Computed values

Task: estimate the DFT-LDA result for MgC2 in P42/mnm.
Answer: calculated E_gap 2.45 eV

Q: What does HSE give for Li₂MgZrSe₄ in P2/m?
A: The calculated E_gap is 1.29 eV.

Q: What does DFT-LDA give for Hf₂Zn₂Ga in P4/mbm?
A: The calculated E_gap is 0.00 eV.

Q: What does DFT-LDA give for the (11-20) surface of MgYAlGe2 in P3m1 (8.5 Å film) (remark: doubtful: the gap is so narrow that the bands may be crossed or inverted)?
A: The calculated E_gap is 0.09 eV.

Task: estimate the GGA-PBEsol result for Fe6Pt2PdNi in P4mm.
Answer: calculated E_gap 0.00 eV

Q: What does vdW-DF2 give for the (100) surface of Ti7Rh in Immm (6.1 Å film)?
A: The calculated E_gap is 0.00 eV.

Task: estimate the HSE06+D3 result for a nanosheet of ZrS₂I₂ in P-1 (2 layers thick).
Answer: calculated E_gap 2.26 eV

Task: estimate the HSE result for Mg₄TiPt₅(110) surface in P4/mmm (8.3 Å thin film).
Answer: calculated E_gap 0.00 eV

Q: What does HISS give for In2S3 in P21/m?
A: The calculated E_gap is 2.71 eV.
In the lab, In2S3 (beta, tetragonal, I41/amd) shows a band gap of 2.0 eV (single crystal, optical absorption).

Task: estimate the HISS result for rhombohedral gallium(III) fluoride(10-10) surface (5.8 Å thin film).
Answer: calculated E_gap 7.85 eV
Measurements on bulk GaF3 (R-3c) find a band gap of 9.8 eV.

Task: estimate the GGA-PBEsol result for Ta₂MoCrN₄(11-20) surface in P-6m2 (7.1 Å thin film).
Answer: calculated E_gap 0.00 eV

Q: What does HSEsol give for Ru₄FeGa₅ in P4/mmm?
A: The calculated E_gap is 0.00 eV.

Q: What does HISS give for Ni₆Cu₂SnPb₁₁ in Pm?
A: The calculated E_gap is 0.00 eV.

Task: estimate the GGA-PBEsol result for La₃MnFeSb₃O₁₄ in R-3m.
Answer: calculated E_gap 0.00 eV

Q: What does HSE give for Cd₅HgTe₆(100) surface in C2 (6.9 Å thin film)?
A: The calculated E_gap is 2.06 eV.

Q: What does GGA-PBEsol give for Sr₂Mg₂Zn₃CuSi₄ in Cm?
A: The calculated E_gap is 0.00 eV.